r2SCAN run on InGa3PAs3(010) surface in #1, 8.1 Å slab finished: theoretical energy band gap = 1.40 eV
GW (G₀W₀@PBEsol) run on SnGe3S2Te2 in #8 (remark: doubtful: the gap is so narrow that the bands may be crossed or inverted) finished: theoretical energy band gap = 0.13 eV
TM run on YMn2Si2(100) surface in #139, 7.7 Å slab finished: theoretical energy band gap = 0.00 eV
BEEF-vdW run on HfTiSiGeO8 in Imm2 finished: theoretical energy band gap = 1.60 eV
HLE16 run on PdGeS3 in #36, two-dimensional crystal, 2L finished: theoretical energy band gap = 0.89 eV
HSE12s run on TiNb4C4 in #87 finished: theoretical energy band gap = 0.00 eV
HISS run on Ti3TaIn2 in P-3m1, (10-10) surface, 12.1 Å film finished: theoretical energy band gap = 0.00 eV
r2SCAN run on Pb2SeTe(100) surface in #141, 15.7 Å slab finished: theoretical energy band gap = 0.87 eV [experiment: bulk PbSe0.5Te0.5 (alloy, Fm-3m): band gap 0.3 eV (300 K, optical gap)]
vdW-DF2 run on Co2PtNiAl2 in P4mm, (110) surface, 7.9 Å film finished: theoretical energy band gap = 0.00 eV
HSE06 run on Ca2Ni4AlGa3 in C222 finished: theoretical energy band gap = 0.00 eV
PBEsol run on Sr4Mg3Ag(110) surface in #123, 5.7 Å slab finished: theoretical energy band gap = 0.00 eV
HSE06 run on BeCdSSe(11-20) surface in #156, 9.5 Å slab finished: theoretical energy band gap = 2.69 eV
PBEsol run on TiCrC(11-20) surface in #160, 8.9 Å slab finished: theoretical energy band gap = 0.00 eV
HSE06 run on Sc4SiGeO10 in #119 finished: theoretical energy band gap = 4.58 eV
LDA run on SrHg2InSb in C2/m finished: theoretical energy band gap = 0.00 eV
HSEsol run on EuFCl in #129 finished: theoretical energy band gap = 2.51 eV
LDA run on Na2NiSe2 in #36 finished: theoretical energy band gap = 0.18 eV
HSEsol run on CaZn2GaAl, film with its surfaces parallel to the (100) planes, film thickness ca. 10 Å, Miller indices {100} in the underlying tetragonal lattice, In substitution at the outermost Al positions finished: theoretical energy band gap = 0.00 eV
HSEsol run on WCo8(001) surface in #139, 3.5 Å slab finished: theoretical energy band gap = 0.00 eV
HSE12s run on CsRb3Cd2Pb2 in #6 finished: theoretical energy band gap = 0.33 eV
r2SCAN run on Ti6MoCo5(001) surface in #71, 6.3 Å slab (remark: doubtful) finished: theoretical energy band gap = 0.00 eV
PBEsol run on BaCaSnAs2 in #36 finished: theoretical energy band gap = 0.40 eV
PBEsol+U run on Cu2GeS2Te in #44 finished: theoretical energy band gap = 0.49 eV
HSE06 run on HfFeNiSi2 in I-4m2, (100) surface, 5.5 Å film finished: theoretical energy band gap = 0.00 eV
rMS-RPBEl run on Mg4Co(001) surface in #15, 15.6 Å slab finished: theoretical energy band gap = 0.00 eV
GW (G₀W₀@r2SCAN) run on LiB6C in #38 finished: theoretical energy band gap = 2.54 eV
HSEsol run on Ca2Zn3(100) surface in #71, 4.4 Å slab finished: theoretical energy band gap = 0.00 eV
r2SCAN run on HfZr3Au2 in P4mm, (110) surface, 9.2 Å film finished: theoretical energy band gap = 0.00 eV
HISS run on HfTaS2Se2 in C2/m, sheet, 2 layers finished: theoretical energy band gap = 0.00 eV
r2SCAN run on MnO in #189 finished: theoretical energy band gap = 0.00 eV [experiment: MnO (Fm-3m): band gap 3.9 eV]
HSEsol run on Y3PdAg2(110) surface in #123, 5.0 Å slab finished: theoretical energy band gap = 0.00 eV
HISS+SOC run on Ta3Cr in #123 finished: theoretical energy band gap = 0.00 eV